{"compound": "NaUO4", "space_group": "R-3m, rhombohedral", "method": "WC", "mean density of states in a window of roughly ±0.2 eV centred on E_F [states/eV per atom]": 0.385}
{"compound": "InGa2AlP2N2", "space_group": "P2, monoclinic", "method": "DFT (PBEsol)", "mean density of states in a window of roughly ±0.2 eV centred on E_F [states/eV per atom]": 0.084}
{"compound": "hexagonal niobium diboride", "system": "under biaxial strain of +3.6% in the (10-10) plane, other dimensions fixed", "method": "PBEsol+DMFT", "calculated electronic band gap [eV]": 0.00, "lab value": "unstrained NbB2 (AlB2 type, P6/mmm): band gap 0 eV (a metal, no gap)"}
{"compound": "C4H16B5NO11", "space_group": "P1, triclinic", "method": "rVV10", "remark": "doubtful: the cell isn't fully relaxed", "calculated lowest direct band-gap energy E_dir [eV]": 5.195}
{"compound": "VAg3", "space_group": "Pm-3m, cubic", "method": "r²SCAN+rVV10", "cell volume per atom [Å^3/atom]": 17.0}
{"compound": "neodymium copper oxide", "space_group": "I4/mmm, tetragonal", "system": "at 4.5 GPa", "method": "DFT (PBEsol)", "cell volume per atom [Å^3/atom]": 12.4, "lab value": "Nd2CuO4 (I4/mmm) at ambient pressure: volume 13.57 Å³/atom (293 K, diffraction)"}
{"compound": "Rb2PdF3Cl", "space_group": "Amm2", "system": "on the lattice of K2PdF3Cl", "method": "r2SCAN meta-GGA", "elastic-constant Debye temperature T_D [K]": 231.7}
{"compound": "Ti4AlC2O", "space_group": "P-6m2, hexagonal", "system": "using the Ti4GaC2O cell parameters", "method": "DFT (PBEsol)", "C33 [GPa]": 371.3, "C44 [GPa]": 136.1, "Poisson's ratio from the Hill-averaged bulk and shear moduli": 0.202, "v_L (polycrystal) [km/s]": 9.054, "transverse acoustic velocity v_T in polycrystalline form [km/s]": 5.535, "elastic-constant Debye temperature T_D [K]": 805.9}
{"compound": "Fe3ZnCd2", "space_group": "P4/mmm, tetragonal", "method": "SevenNet-l3i5 (machine-learned potential)", "shear modulus (VRH average) [GPa]": 39.84, "modulus of elasticity (Hill average) [GPa]": 107.6, "C11 [GPa]": 182.8, "C12 [GPa]": 72.37, "C13 [GPa]": 108.0, "C33 [GPa]": 139.2}
{"compound": "Rb2CaMgSb2", "space_group": "P-4m2, tetragonal", "system": "using the Rb2CaMgBi2 cell parameters", "method": "mBJ", "remark": "doubtful", "hole effective mass (harmonic mean over directions) [m_e]": 1.101}
{"compound": "ZrRhAl5", "space_group": "P4/mmm, tetragonal", "system": "biaxial ε_∥ = -0.8%, (100) plane", "method": "r2SCAN meta-GGA", "unit-cell parameter c [Å]": 6.700, "theoretical density [g/cm³]": 4.700, "mean nearest-neighbour distance [Å]": 2.595, "shortest bond length from Al to its first coordination sphere [Å]": 2.477, "distance from aluminum to the furthest atom in its first coordination sphere [Å]": 2.945, "out-of-plane strain ε_⊥ for the (100) orientation [%]": 0.379}
{"compound": "Hg3Cd2S5", "space_group": "R3m", "method": "r²SCAN+rVV10", "formation enthalpy [eV atom⁻¹]": -0.36}